DFT results

Compound	Space group	Case	Method	Theoretical band gap [eV]	measured
HgCd3Te4	P-43m, no. 215	-	PBEsol0	1.78	Cd0.75Hg0.25Te (alloy, F-43m): optical gap 1.03 eV (film, electrodeposited, annealed at 300 C, optical absorption)
orthorhombic PtGe (001) surface	-	9.2 Å film	SCAN	0.00	bulk PtGe (Pnma): band gap 0 eV (a metal, no gap)
Bi2S3	R-3m	sheet, 2 layers	HSE06@PBE	1.27	bulk Bi2S3 (phase not stated): band gap 1.3 eV (direct, approximate)
hexagonal close-packed Pd (0001) surface	-	4.6 Å film	PW91	0.00	bulk Pd (phase not stated): band gap 0 eV (a metal, no gap)